{"formula": "Be3Zn3SSe5", "sg": "P3m1", "xc": "PET-OMAD-S (machine-learned potential)", "volume [Å³/atom]": 19.1}
{"formula": "B6N5P", "sg": "R3", "case": "-3.6% biaxial strain in the (0001) plane", "xc": "GGA-PBEsol", "volume [Å³/atom]": 6.4}
{"formula": "hexagonal ThCo2", "sg": "P6/mmm, no. 191", "xc": "GGA-PBEsol", "volume [Å³/atom]": 17.1}
{"formula": "ZrTe2", "sg": "P-3m1", "case": "at 3 GPa", "xc": "r2SCAN+rVV10", "volume [Å³/atom]": 28.5}
{"formula": "orthorhombic HfSnO4", "sg": "Cmmm, no. 65", "xc": "WC", "volume [Å³/atom]": 12.4}
{"formula": "trigonal SrZn2Sb2", "sg": "P-3m1, no. 164", "case": "at 4 GPa", "experiment": "SrZn2Sb2 (P-3m1) at ambient pressure: volume 27.06 Å³/atom (diffraction)", "xc": "GGA-PBEsol", "volume [Å³/atom]": 24.6}
{"formula": "monoclinic AuInS2", "sg": "C2/m, no. 12", "xc": "MACE-MPA-0 (machine-learned potential)", "volume [Å³/atom]": 21.3}
{"formula": "rhombohedral AlBP2", "sg": "R3m, no. 160", "case": "at 4.5 GPa", "xc": "GGA-PBEsol", "volume [Å³/atom]": 15.2}